Simulation summary

Task: estimate the DFT-r2SCAN result for C2FeSc2 (I4/mmm, #139).
Answer: volume per atom 13.3 Å3/atom

Task: estimate the r²SCAN+U result for AlCu2FeO4 (Pmn21, #31).
Answer: volume per atom 11.5 Å3/atom

Q: What does DFT-r2SCAN give for N3WY (R3c, #161)?
A: The volume per atom is 12.2 Å3/atom.

Task: estimate the DFT-r2SCAN result for NbNi4Zn (F-43m, #216).
Answer: volume per atom 12.1 Å3/atom

Task: estimate the DFT-r2SCAN result for A15 Mo3Pt (Pm-3n).
Answer: volume per atom 15.5 Å3/atom
Experimentally, it has a volume of 15.50 Å³/atom (diffraction).

Task: estimate the DFT-r2SCAN result for RhSnZr (P-62c, #190).
Answer: volume per atom 19.0 Å3/atom

Q: What does DFT-r2SCAN give for AlBO3 (C2/c, #15)?
A: The volume per atom is 10.6 Å3/atom.
As measured, AlBO3 (R-3c) has a volume of 7.91 Å³/atom (diffraction).

Q: What does DFT-HSE06 give for Cs2LiTaO4 (Cmc21)?
A: The volume per atom is 20.9 Å3/atom.

Q: What does DFT-r2SCAN give for TmHO (F-43m)?
A: The volume per atom is 11.5 Å3/atom.

Task: estimate the r²SCAN+rVV10 result for NaS2Sn (R-3m, #166).
Answer: volume per atom 21.6 Å3/atom

Q: What does r²SCAN+U+rVV10 give for F4OV (P21/m, #11)?
A: The volume per atom is 13.1 Å3/atom.

Q: What does r²SCAN+rVV10 give for B6VW2 (R-3m, #166)?
A: The volume per atom is 8.6 Å3/atom.

Q: What does DFT-r2SCAN give for As2BiCs5Si (Pnma, #62)?
A: The volume per atom is 41.7 Å3/atom.

Task: estimate the DFT-r2SCAN result for MgN4Sc3 (Pm-3m, #221).
Answer: volume per atom 11.2 Å3/atom

Task: estimate the r²SCAN+D4 result for GeS2 (P42/nmc).
Answer: volume per atom 22.4 Å3/atom
In experiments on GeS2 (I-42d), the volume is 22.88 Å³/atom (diffraction).

Task: estimate the r²SCAN+U result for Tl4TiSnO6 (Pmn21).
Answer: volume per atom 20.6 Å3/atom

Q: What does DFT-r2SCAN give for Si3B3O9N (R32)?
A: The volume per atom is 20.7 Å3/atom.

Q: What does DFT-r2SCAN give for ordered Sr0.5Ca0.5O2 (C2/m, #12)?
A: The volume per atom is 13.0 Å3/atom.

Q: What does r²SCAN+rVV10 give for Nb2PdTe6 (C2/m, #12)?
A: The volume per atom is 27.3 Å3/atom.

Task: estimate the r²SCAN+rVV10 result for As2Ga2MgS4 (R-3m, #166).
Answer: volume per atom 21.8 Å3/atom

Task: estimate the r²SCANh result for beta-Ga2Se3 (Cc).
Answer: volume per atom 25.1 Å3/atom
In the lab, it shows a volume of 24.56 Å³/atom (diffraction).

Q: What does DFT-r2SCAN give for Ge2Ta2Tc5 (P3m1, #156)?
A: The volume per atom is 14.8 Å3/atom.

Task: estimate the r²SCAN+rVV10 result for As3Nb4Se (P-6m2, #187).
Answer: volume per atom 17.5 Å3/atom

Q: What does r²SCAN+rVV10 give for AgNbS2 (R3m, #160)?
A: The volume per atom is 18.1 Å3/atom.